formula & symmetry & system & functional & remark & highest phonon wavenumber at q = 0 (without LO–TO splitting) [1/cm] & experiment \\
\hline
CdTe & - & - & GGA-PBEsol & without LO-TO splitting & 142 & highest zone-centre phonon 141 cm⁻¹ (Raman scattering) \\
cubic perovskite CsCdF3 & Pm-3m & +1% biaxial strain in the (001) plane & GGA-PBEsol & without LO-TO splitting & 389 & - \\
IrF$_{3}$ & R$\bar{3}$c & - & GGA-PBEsol & without LO-TO splitting & 572 & - \\
rock-salt AgCl & Fm-3m & at 6 GPa & GGA-PBEsol & without LO-TO splitting & 156 & AgCl (Fm-3m) at ambient pressure: highest zone-centre phonon 119 cm⁻¹ (25 K, far-infrared reflection) \\
InAlPSb & P3m1 & - & GGA-PBEsol & without LO-TO splitting & 339 & - \\
K2PdC2 & P-3m1 & - & GGA-PBEsol & without LO-TO splitting & 1828 & highest zone-centre phonon 1850 cm⁻¹ (powder, Raman) \\
rock-salt TaC & Fm-3m & - & GGA-PBE & without LO-TO splitting & 546 & - \\
ZrPdSi & F$\bar{4}$3m & - & GGA-PBEsol & without LO-TO splitting & 268 & - \\
CuAl$_{3}$ & I4/mmm & - & GGA-PBEsol & without LO-TO splitting & 344 & - \\
GaAlN2 & P4/mmm & at 10 GPa & GGA-PBEsol & without LO-TO splitting & 679 & - \\
GeSSe & P3m1 & - & DFT-LDA & without LO-TO splitting & 353 & - \\
alpha-KHF$_{2}$ & - & - & PET-OMAD-S (machine-learned potential) & without LO-TO splitting & 1630 & highest zone-centre phonon 1450 cm⁻¹ (infrared absorption between 90 and 293 K) \\
D022 TiAl$_{3}$ & - & - & GGA-PBEsol & without LO-TO splitting & 350 & - \\
TiPd$_{2}$ & I4/mmm & - & GGA-PBEsol & without LO-TO splitting & 214 & - \\
Cs$_{2}$AgSbCl$_{6}$ double perovskite & Fm$\bar{3}$m & - & GGA-PBEsol & without LO-TO splitting & 269 & highest zone-centre phonon 288 cm⁻¹ (powder, Raman) \\
Zr$_{2}$VN$_{3}$ & P$\bar{3}$m1 & - & MACE-MPA-0 (machine-learned potential) & without LO-TO splitting & 471 & - \\
Ta$_{2}$VN$_{3}$ & P$\bar{6}$ & - & MACE-MPA-0 (machine-learned potential) & without LO-TO splitting & 480 & - \\
Hf2ZrC2N & P-3m1 & - & r²SCAN & without LO-TO splitting & 646 & - \\
Ti$_{3}$Pt & Pm$\bar{3}$n & - & PET-OMAD-S (machine-learned potential) & without LO-TO splitting & 312 & - \\
Ag$_{3}$Sb & Pmm2 & - & PET-MAD-S 1.6 (machine-learned potential) & without LO-TO splitting & 140 & - \\
antifluorite Na$_{2}$Se & Fm$\bar{3}$m & under uniaxial strain of -3% in the [001] direction & GGA-PBEsol & without LO-TO splitting & 189 & - \\
TiMoN & R3m & - & MACE-MPA-0 (machine-learned potential) & without LO-TO splitting & 492 & - \\
LaRh$_{2}$Si$_{2}$ & I4/mmm & - & GGA-PBEsol & without LO-TO splitting & 365 & - \\
2H-Si & - & - & GGA-PBEsol & without LO-TO splitting & 504 & highest zone-centre phonon 516 cm⁻¹ (4-layer polytype, powder, Raman at room temperature) \\
cooperite (PtS) & - & at 7.5 GPa & GGA-PBEsol & without LO-TO splitting & 507 & - \\
LiPd & P$\bar{6}$m2 & - & PET-OMAD-S (machine-learned potential) & without LO-TO splitting & 410 & - \\
2H-SnS2 & P-3m1 & - & DFT-LDA & without LO-TO splitting & 337 & highest zone-centre phonon 339 cm⁻¹ (single crystal, room-temperature far-infrared reflectivity) \\
delafossite CuGaO$_{2}$ & R$\bar{3}$m & at 10 GPa & PET-OMAD-S (machine-learned potential) & without LO-TO splitting & 747 & CuGaO2 (rhombohedral delafossite, R-3m) at ambient pressure: highest zone-centre phonon 729 cm⁻¹ (Raman spectroscopy) \\
TiSiC$_{2}$ & P3m1 & - & GGA-PBEsol & without LO-TO splitting & 721 & - \\
Ru$_{2}$CuAl & Pmm2 & - & r²SCAN & without LO-TO splitting & 350 & - \\
In$_{2}$GaN$_{3}$ & P$\bar{3}$m1 & +3% biaxial strain parallel to (0001) & GGA-PBEsol & without LO-TO splitting & 518 & - \\
AlB2-type MgB$_{2}$ & - & at 20 GPa & WC & doubtful; without LO-TO splitting & 748 & - \\